Calculated properties

We ran PBEsol+DMFT on IrRu8 [I4/mmm] and found that its largest local d moment surviving at long times in the paramagnet is 0.127 μB, its maximum instantaneous local moment of a d shell is 1.587 μB and its quasiparticle mass enhancement is 1.188.
We ran GGA-PBEsol on a (110) film of Ce4N2Se3 (about 8 Å thick, with S for the outermost Se) and found that its magnetization M is 0.4 Bohr magnetons per atom.
When a Ru-on-Sr substitution in strontium orthostannate (Sr2SnO4) [P42/ncm] (1 in 8) is calculated with DD-r²SCANH (remark: doubtful: the run may have ended in a false, metastable or unconverged electronic or spin state), the computed largest Eg near the Fermi energy is 1.086 eV, the computed highest occupied to lowest unoccupied eigenvalue gap is 0.000 eV, the M_tot per cell is 2 μB and the highest spin moment of any atom is 1.717 μB. In experiments on undoped Sr2SnO4 (Cmce), the optical gap is 4.6 eV (roughly, at an unstated temperature, by optical absorption).
When the (100) surface of Ru3Al2B2 [Cmmm] (6.0 Å film) is calculated with r²SCAN, the DOS within ~0.2 eV of EF is 0.407 states/eV per atom.